Calculated properties

KLi4NBr2 [No. 166] was studied in r2SCAN+D4, where its average high-frequency dielectric constant equals 3.533 and its n_avg (long-wavelength limit, mean over directions) equals 1.880.

Within DFT (PBEsol), tetragonal BaO2 is found to have an average high-frequency dielectric constant of 3.674, a n_avg (long-wavelength limit, mean over directions) of 1.917 and a birefringence Δn (ne − no) of 0.068. Experiment gives it a refractive index of 1.775 (at 589 nm, middle principal value).

Within DFT (r2SCAN), RbGaSbH [No. 156] (remark: doubtful: two programs disagree under PBEsol) is found to have an average high-frequency dielectric constant of 8.090 and a n_avg (long-wavelength limit, mean over directions) of 2.844.

YSF [P-6m2] was studied in DFT (PBEsol), where its average high-frequency dielectric constant equals 5.952, its n_avg (long-wavelength limit, mean over directions) equals 2.440 and its birefringence Δn (ne − no) equals 0.015.

Ca4AsPF2 [No. 25] was studied in DFT (LDA) (remark: doubtful), where its average high-frequency dielectric constant equals 7.269 and its n_avg (long-wavelength limit, mean over directions) equals 2.696.

Within DFT (r2SCAN), AgBS2 [No. 122] is found to have an average high-frequency dielectric constant of 7.037, a n_avg (long-wavelength limit, mean over directions) of 2.653 and a birefringence Δn (ne − no) of -0.121.

Within DFT (r2SCAN), ordered Y2NBr1.5Cl1.5 [No. 8] is found to have an average high-frequency dielectric constant of 3.793 and a n_avg (long-wavelength limit, mean over directions) of 1.948.

NaCl-type MgTe was studied in DFT (r2SCAN) (remark: doubtful), where its average high-frequency dielectric constant equals 7.504 and its n_avg (long-wavelength limit, mean over directions) equals 2.739.

InGaAlBAs4 [No. 82] (on the lattice of InGaAlBP4) was studied in SOGGA (remark: doubtful), where its average high-frequency dielectric constant equals 12.23 and its n_avg (long-wavelength limit, mean over directions) equals 3.497.

AlGa2AsO7 [No. 8] was studied in r2SCAN+D3(BJ), where its average high-frequency dielectric constant equals 3.283 and its n_avg (long-wavelength limit, mean over directions) equals 1.812.

Within DFT (PBEsol), ordered Mg0.5Zn0.5S0.75Te0.25 [No. 38] (-2.4% uniaxial strain along [010]) (remark: doubtful) is found to have an average high-frequency dielectric constant of 5.739 and a n_avg (long-wavelength limit, mean over directions) of 2.396.

ordered Cs0.5Rb0.5I [No. 187] was studied in DFT (PBEsol), where its average high-frequency dielectric constant equals 2.893, its n_avg (long-wavelength limit, mean over directions) equals 1.701 and its birefringence Δn (ne − no) equals 0.057.

HfSe2 [Pbca] was studied in DFT (r2SCAN) (remark: doubtful), where its average high-frequency dielectric constant equals 12.05 and its n_avg (long-wavelength limit, mean over directions) equals 3.471. Experimentally, HfSe2 (P-3m1) has an electronic permittivity of 7.25 (in the basal plane, FTIR micro-reflectance) and a refractive index of 2.84 (at 589 nm, only one index listed).

CuAg2C3N3S3 [Cm] (+3.6% biaxial strain in the (001) plane, other dimensions held) was studied in r2SCAN+D3(BJ)-ATM, where its average high-frequency dielectric constant equals 3.541 and its n_avg (long-wavelength limit, mean over directions) equals 1.882.

Within DFT (PBEsol), Cu2SOH2 [No. 31] (remark: doubtful) is found to have an average high-frequency dielectric constant of 5.660 and a n_avg (long-wavelength limit, mean over directions) of 2.379.

SrGaAlTe4 [No. 125] was studied in DFT (PBEsol) (remark: doubtful), where its average high-frequency dielectric constant equals 8.970 and its n_avg (long-wavelength limit, mean over directions) equals 2.995.

Ba2SrO3 [No. 71] (-3% uniaxial strain along [010]) was studied in r2SCAN+D3(BJ)-ATM, where its average high-frequency dielectric constant equals 3.807 and its n_avg (long-wavelength limit, mean over directions) equals 1.951.

ordered Rb0.25K0.75IBr0.5Cl0.5 [No. 1] was studied in DFT (PBEsol), where its average high-frequency dielectric constant equals 3.509 and its n_avg (long-wavelength limit, mean over directions) equals 1.873.

YBiO3 [No. 161] was studied in DFT (PBEsol), where its average high-frequency dielectric constant equals 5.630, its n_avg (long-wavelength limit, mean over directions) equals 2.373 and its birefringence Δn (ne − no) equals -0.048.

AlPOSe3 [No. 1] was studied in DFT (r2SCAN), where its average high-frequency dielectric constant equals 4.764 and its n_avg (long-wavelength limit, mean over directions) equals 2.183.

Within SOGGA11, CsAgSnCl6 [No. 149] is found to have an average high-frequency dielectric constant of 2.551 and a n_avg (long-wavelength limit, mean over directions) of 1.597.

ordered KAlSe0.5S1.5 [No. 1] was studied in DFT (PBEsol), where its average high-frequency dielectric constant equals 3.292 and its n_avg (long-wavelength limit, mean over directions) equals 1.814.

Within DFT (PBEsol), ordered YSc0.5In0.5N2 [No. 65] (-1.2% biaxial strain in the (001) plane) (remark: doubtful) is found to have an average high-frequency dielectric constant of 10.10 and a n_avg (long-wavelength limit, mean over directions) of 3.178.

BeZnSnSiP4 [No. 82] was studied in DFT (PBEsol) (remark: doubtful), where its average high-frequency dielectric constant equals 11.06 and its n_avg (long-wavelength limit, mean over directions) equals 3.326.